DFT results

Task: estimate the revTPSS result for niccolite (nickel monoarsenide).
Answer: density of electronic states g(E) within roughly 0.2 eV on either side of the Fermi level 0.533 states/eV per atom and average Fermi velocity 5.696 10⁵ m/s

Task: estimate the DFT-r2SCAN result for monoclinic In₂Au₃Ag₃ in C2.
Answer: shortest In–neighbor distance in the first coordination shell 2.905 Å and longest In bond length in the first coordination shell 3.006 Å

Q: What does PET-MAD-S 1.6 (machine-learned potential) give for CuCdGe2As4 in I-4?
A: The cell volume per atom is 23 Å³ per atom.

Q: What does DFT-PBEsol give for MgCu2O3 in Pmmn (+1.5% shear strain between [100] and [001])?
A: The calculated bandgap is 0.0 eV.
Measurements on unstrained MgCu2O3 (Pmmn) find a band gap of 1.0 eV.

Task: estimate the DFT-r2SCAN result for tetragonal Ga₂AgTa in P4/mmm (constrained to the TaCuGa₂ lattice).
Answer: average nearest-neighbor distance ⟨dNN⟩ 2.726 Å and mean distance between the silver site and the 12 closest atoms 2.743 Å

Q: What does DFT-HSE06 give for monoclinic CdZnMg₄S₆ in C2?
A: The mass per unit volume is 3.632 g/cm3, the average nearest-neighbor distance ⟨dNN⟩ is 2.567 Å, the unit cell dimension a is 6.400 Å, the unit cell dimension b is 11.07 Å, the lattice constant c is 6.405 Å and the β angle of the conventional unit cell is 109.6 degrees.

Q: What does DFT-HSE06 give for 2H-gallium monophosphide?
A: The unit cell dimension a is 3.848 Å, the lattice constant c is 6.340 Å, the mass per unit volume is 4.113 g/cm3, the average nearest-neighbor distance ⟨dNN⟩ is 2.361 Å, the shortest P–neighbor distance in the first coordination shell is 2.361 Å and the longest P bond length in the first coordination shell is 2.372 Å.
Measurements on GaP (F-43m) find a density of 4.13 g/cm³ (theoretical density). Measurements on GaP (P63mc) find a = 3.842, c = 6.335 Å (nanostructure, synchrotron X-ray diffraction).

Task: estimate the r2SCAN+D3(BJ) result for 1T-hafnium(IV) telluride.
Answer: density of electronic states g(E) within roughly 0.2 eV on either side of the Fermi level 0.158 states/eV per atom, average Fermi velocity 3.666 10⁵ m/s, G_Hill 20.52 GPa, VRH-averaged elastic modulus E 48.82 GPa, second-order elastic constant C11 81.63 GPa and second-order elastic constant C12 14.88 GPa